Calculated properties

Task: estimate the DFT (LDA) result for tetragonal LaIrGe3 (I4mm).
Answer: volume per atom 19 Å3/atom

Task: estimate the AM05 result for tetragonal Zr2HfCN2 (I4/mmm) (keeping the Ti2HfCN2 lattice).
Answer: near-Fermi-level density of states (DOS, window half-width ≈ 0.2 eV) 0.234 states/eV per atom

Q: What does DFT-HSE06 give for Al7GaN4P4 (Pm) (+3% shear strain between [010] and [001]) (remark: doubtful: the step to a band edge, which was taken from another method's bands, may not hold here)?
A: The calculated energy gap is 0.4 eV.

Q: What does DFT-PBE give for Cd4SeTe3 (P-4m2)?
A: The incompressibility is 37 GPa.

In experiments on unstrained Li3N (P6/mmm), the volume is 11.36 Å³/atom (diffraction).
Q: What does DFT-PBE give for α-Li3N (under biaxial strain of +1% in the (0001) plane)?
A: The volume per atom is 11 Å3/atom.

Task: estimate the PET-MAD-S 1.6 (machine-learned potential) result for monoclinic Y6InAlN8 (C2/m).
Answer: formation energy per atom -1.6 eV/atom

Task: estimate the DFT (LDA) result for tetragonal SnCdO2 (P4mm) (at 1.5 gigapascals).
Answer: volume per atom 15 Å3/atom

Task: estimate the DFT-r2SCAN result for rhombohedral GaAl4P4As (R3m) (at 2 gigapascals).
Answer: electron effective mass 0.33 mₑ

Task: estimate the rev-vdW-DF2 result for Sn2FeNbO6 (Pmm2) (-1.6% uniaxial strain along [010]).
Answer: lattice parameter a 3.840 angstrom, lattice parameter b 7.671 angstrom, c 4.675 angstrom, ρ 5.814 g/cm3, average nearest-neighbor distance 1.962 angstrom and minimum distance from Sn to its nearest neighbors 2.206 angstrom

Q: What does PET-OMat-S (machine-learned potential) give for rhombohedral Sc3Y2N5 (R-3m) (remark: without LO-TO splitting)?
A: The top zone-centre optical mode is 595 cm-1.

Q: What does DFT-PBEsol give for InCu7O4 (P2/m) (at 4 GPa)?
A: The volume per atom is 13 Å3/atom.

Task: estimate the DFT-PBE result for rhombohedral Zn5S4Se (R3m) ([11-20] axis strained by -2.25%, remaining dimensions unchanged).
Answer: average nearest-neighbor distance 2.353 angstrom, minimum distance from Zn to its nearest neighbors 2.335 angstrom and maximum first-shell bond length around zinc 2.469 angstrom

Q: What does SevenNet-0 (machine-learned potential) give for tetragonal BaMnAu2 (P4/mmm) (under biaxial strain of +1% in the (110) plane)?
A: The strain-induced change in total energy is 0.853 meV per atom and the avg. in-plane stress (+ = tension) is 0.557 GPa.

Task: estimate the DFT-PBEsol result for Si5Ge11 (P3m1).
Answer: volume per atom 22 Å3/atom

Task: estimate the PET-OMat-S (machine-learned potential) result for orthorhombic GeSc2SeTe3 (Imm2) (under biaxial strain of -0.75% in the (100) plane).
Answer: volume per atom 28 Å3/atom

Experimentally, Ga2PAs (alloy, F-43m) has a band gap of 2.0 eV (300 K).
Task: estimate the GW (G0W0@LDA) result for CuAu-ordered Ga2PAs.
Answer: calculated energy gap 1.7 eV